How well do first-principles methods describe SrSeO4 (P21/c)?

Formation energy: calculated: r2SCAN0 -1.86 eV/atom; DFT (PBEsol) -1.765 eV/atom; vdW-DF2 -1.808 eV/atom; PBE0 -1.75 eV/atom; MACE-MPA-0 (machine-learned potential) -1.865 eV/atom; DFT (r2SCAN) -1.856 eV/atom; DFT (LDA) -1.99 eV/atom; BLYP -1.672 eV/atom; DFT (PBE) -1.684 eV/atom; optB86b-vdW -1.812 eV/atom; RPBE -1.54 eV/atom; SCAN -1.872 eV/atom; r2SCANh -1.857 eV/atom; hybrid DFT (HSE06) -1.74 eV/atom | measured: -1143 kJ/mol, or -1.974 eV/atom (formation enthalpy, 298 K); -1156 kJ/mol, or -1.997 eV/atom (formation enthalpy, monoclinic); -1152.7 kJ/mol, or -1.9912 eV/atom (formation enthalpy, single crystal, 298.15 K, derived via ionic enthalpies, possible systematic error, solution calorimetry and solubility)
Volume: calculated: DFT (PBEsol) 14.44 Å³/atom; revPBE 15.98 Å³/atom; HSEsol 14.2 Å³/atom; optB86b-vdW 14.63 Å³/atom; rev-vdW-DF2 14.68 Å³/atom; BEEF-vdW 15.61 Å³/atom; vdW-DF3-opt2 14.54 Å³/atom; vdW-DF2 15.63 Å³/atom; DFT (LDA) 13.72 Å³/atom; BLYP 15.8 Å³/atom; r2SCAN+D4 14.39 Å³/atom; optB88-vdW 14.72 Å³/atom; DFT (PBE) 15.26 Å³/atom; LAK 14.69 Å³/atom | measured: 14.52 Å³/atom (diffraction)
Density: calculated: hybrid DFT (HSE06) 4.31 g/cm³; r2SCAN+rVV10 4.46 g/cm³; DFT (r2SCAN) 4.38 g/cm³; HSE06+D3 4.49 g/cm³ | measured: 4.25 g/cm³; 4.23 g/cm³ (monoclinic)